Simulation summary

| compound | symmetry | case | measured | method | remark | result |
|---|---|---|---|---|---|---|
| (001)-oriented monoclinic TaW4Mo surface | P2_1/m, #11 | 15.5 Å thick film | - | optB88-vdW | - | workfunction 4.05 eV |
| triclinic Ge4C | P-1, #2 | In_Ge (site 4 of 4), sublattice concentration 1/24 | - | r²SCAN+D3(BJ) | - | density of states within about 0.4 eV of the Fermi energy 0.080 states/eV per atom |
| Fe7Co | P-6m2 | (11-20) surface, 6.1 Å film | - | HSE06 | - | calculated band gap E_g 0.00 eV |
| orthorhombic Sc3Ge4 | Cmcm, #63 | neutral V_Sc (7-fold site), 42-site supercell | - | HSE12s | - | density of states within about 0.4 eV of the Fermi energy 0.337 states/eV per atom |
| (100)-oriented tetragonal Pt4In surface | I4/m, #87 | 9.4 Å thick film | - | PBEsol | - | density of states within about 0.2 eV of the Fermi energy 0.911 states/eV per atom |
| trigonal ZrMo2Se6 | P-31c, #163 | - | - | SG4 | - | density of states within about 0.4 eV of the Fermi energy 0.527 states/eV per atom |
| Zr12ON3 | P312 | - | - | r2SCAN | - | cell volume per atom 18.3 Å³ per atom |
| orthorhombic FeSeO4 | Pmn2_1, #31 | - | - | HSE06 | not the ground state | unit-cell edge length a 6.113 angstrom; lattice parameter b 4.989 angstrom; c lattice constant 4.853 angstrom; D_calc 4.461 g/cm3; avg. NN distance r_NN 1.708 angstrom; smallest interatomic separation 1.613 angstrom |
| monoclinic Hg2ZnTe3 | Cc, #9 | - | - | r2SCAN | - | cell volume per atom 32.9 Å³ per atom |
| Ba4Au5Ge3 | Cm | neutral Ge vacancy (next to 3 Au), 36-atom cell | - | HSE06 | - | density of states within about 0.4 eV of the Fermi energy 0.328 states/eV per atom |
| (110)-oriented tetragonal Fe3Co2Pd surface | P4/mmm, #123 | 7.7 Å thick film | - | PBEsol | - | surface formation energy 2.50 J/m2 |
| Hf4Mn | I4/m | - | - | HSE06 | - | density of states within about 0.2 eV of the Fermi energy 0.639 states/eV per atom |
| (111)-oriented cubic Fe2Rh6B surface | Fm-3m, #225 | 17.9 Å thick film | - | PBEsol | - | surface formation energy 2.32 J/m2 |
| BaIrNiAs2 | I-4m2 | - | - | rev-vdW-DF2 | doubtful: it includes the strain energy of another functional's geometry | formation energy per atom -0.61 eV per atom |
| elpasolite Cs2NaFeCl6 | - | - | - | mBEEF | - | net magnetization 0.50 μ_B/atom |
| Ta5W2 | R-3m | (0001) surface, 13.0 Å film | - | r2SCAN | - | avg. NN distance r_NN 2.694 angstrom; slab thickness between the outermost nuclei 11.63 angstrom; smallest interatomic separation 2.597 angstrom |
| tetragonal MoFeRh14 | P4/mmm, #123 | neutral Fe_Rh (site 4 of 5), 32-site supercell | - | LDA | - | density of states within about 0.4 eV of the Fermi energy 1.266 states/eV per atom; spin polarization around the Fermi energy 2.11 %; maximum spin magnetic moment on a single atom 2.775 μ_B |
| kesterite-type Cu2ZnSnSe4 | - | Ru_Sn, sublattice concentration 1/4 | undoped Cu2ZnSnSe4 (tetragonal (kesterite or stannite), I-4): band gap 0.93 eV (300 K, spectroscopic ellipsometry) | B1WC | - | calculated largest energy gap near the Fermi level 1.052 eV; calculated occupied-unoccupied gap 1.052 eV |
| VW2 | I4/mmm | (001) surface, 13.9 Å film | - | HSE06 | - | calculated band gap E_g 0.00 eV |
| tetragonal Pd4Au3Al | I4/mmm, #139 | - | - | PET-OMat-S (machine-learned potential) | - | cell volume per atom 16.1 Å³ per atom |
| trigonal NbVC | P3m1, #156 | neutral Nb_V (site 2 of 3), 36-site supercell | - | r2SCAN | - | density of states within about 0.4 eV of the Fermi energy 0.516 states/eV per atom |
| tetragonal SrAgTeF | P4/nmm, #129 | P_Te, sublattice concentration 1/8 | - | MACE-MPA-0 (machine-learned potential) | - | substitutional energy 1.22 eV |
| tetragonal GdTl9Te6 | I4/m, #87 | - | - | PBEsol | - | maximum spin magnetic moment on a single atom 6.923 μ_B |
| (101)-oriented tetragonal Rb2PdI6 surface | I4/m, #87 | 12.7 Å thick film | - | BLYP | - | EA 4.88 eV |